Within SOGGA11, In4AlPAs4 in Imm2 (remark: without LO-TO splitting) is found to have a maximum zone-center phonon frequency (no LO-TO splitting) of 334 1/cm.
Within rVV10, Hf2S3Te in Pm (remark: without LO-TO splitting) is found to have a maximum zone-center phonon frequency (no LO-TO splitting) of 306 1/cm.
IrPtSi in F-43m was studied in PET-OMAD-S (machine-learned potential) (remark: without LO-TO splitting), where its maximum zone-center phonon frequency (no LO-TO splitting) equals 368 1/cm.
Within DFT-r2SCAN, K2RbOBr in P4/mmm (remark: without LO-TO splitting) is found to have a maximum zone-center phonon frequency (no LO-TO splitting) of 252 1/cm.
Within DFT-HSE06, SrYIn4 in I-4m2 (remark: without LO-TO splitting) is found to have a maximum zone-center phonon frequency (no LO-TO splitting) of 201 1/cm.
Within DFT-PBEsol, GaAlTe3 in R32 (remark: without LO-TO splitting) is found to have a maximum zone-center phonon frequency (no LO-TO splitting) of 263 1/cm.
Within DFT-PBEsol, BaScF5 in P4/mmm (remark: without LO-TO splitting) is found to have a maximum zone-center phonon frequency (no LO-TO splitting) of 468 1/cm.
Sr2Ag in Pnnm (1 GPa) was studied in DFT-PBEsol (remark: without LO-TO splitting), where its maximum zone-center phonon frequency (no LO-TO splitting) equals 138 1/cm.
LaEuPo2 in P4/mmm (under +1.5% shear between [001] and [100]) was studied in DFT-r2SCAN (remark: without LO-TO splitting), where its maximum zone-center phonon frequency (no LO-TO splitting) equals 123 1/cm.
Within DFT-PBEsol, MnRh2Al3 in P4/mmm (+3% biaxial strain in (110), no Poisson relaxation) (remark: without LO-TO splitting) is found to have a maximum zone-center phonon frequency (no LO-TO splitting) of 377 1/cm.
Mo3Se4TeS in Cm was studied in r2SCAN+rVV10 (remark: without LO-TO splitting), where its maximum zone-center phonon frequency (no LO-TO splitting) equals 425 1/cm.
SiSn in R3m was studied in DFT-r2SCAN (remark: without LO-TO splitting), where its maximum zone-center phonon frequency (no LO-TO splitting) equals 352 1/cm.
IrGaS in Pmn21 was studied in PET-OMat-S (machine-learned potential) (remark: without LO-TO splitting), where its maximum zone-center phonon frequency (no LO-TO splitting) equals 417 1/cm.
CaMg2BiAs in P3m1 was studied in PET-OMAD-S (machine-learned potential) (remark: without LO-TO splitting), where its maximum zone-center phonon frequency (no LO-TO splitting) equals 252 1/cm.
Within DFT-PBEsol, GaAlPN in Pmm2 (remark: without LO-TO splitting) is found to have a maximum zone-center phonon frequency (no LO-TO splitting) of 578 1/cm.
1T-TaS2 (uniaxial [11-20] strain of +3.6%) was studied in HSE06+D3(BJ) (remark: without LO-TO splitting), where its maximum zone-center phonon frequency (no LO-TO splitting) equals 394 1/cm. Measurements on unstrained TaS2 (2H, P63/mmc) find a highest zone-centre phonon of 400 cm⁻¹ (Raman spectroscopy).
HfPtS2Se2 in C2/m was studied in rVV10 (remark: without LO-TO splitting), where its maximum zone-center phonon frequency (no LO-TO splitting) equals 294 1/cm.
Zn2PtAg in P4/mmm was studied in SevenNet-l3i5 (machine-learned potential) (remark: without LO-TO splitting), where its maximum zone-center phonon frequency (no LO-TO splitting) equals 194 1/cm.
Within DFT-PBEsol, Ti3In in Pm-3n (remark: without LO-TO splitting) is found to have a maximum zone-center phonon frequency (no LO-TO splitting) of 315 1/cm.
Within DFT-r2SCAN, MgNi2Al in P4/mmm (+2.25% [110] uniaxial strain, lateral dimensions fixed) (remark: without LO-TO splitting) is found to have a maximum zone-center phonon frequency (no LO-TO splitting) of 324 1/cm.
Ba2SrAu in Amm2 was studied in MACE-MPA-0 (machine-learned potential) (remark: without LO-TO splitting), where its maximum zone-center phonon frequency (no LO-TO splitting) equals 89 1/cm.
Within PET-OMat-S (machine-learned potential), PtAuIn in Imma (remark: without LO-TO splitting) is found to have a maximum zone-center phonon frequency (no LO-TO splitting) of 194 1/cm.
Within SG4, BaMg2Cu2 in I4/mmm (uniaxial [001] strain of +0.75%) (remark: without LO-TO splitting) is found to have a maximum zone-center phonon frequency (no LO-TO splitting) of 252 1/cm.
Within DFT-HSE06, PbBi2SnO6 in R3 (remark: without LO-TO splitting) is found to have a maximum zone-center phonon frequency (no LO-TO splitting) of 592 1/cm.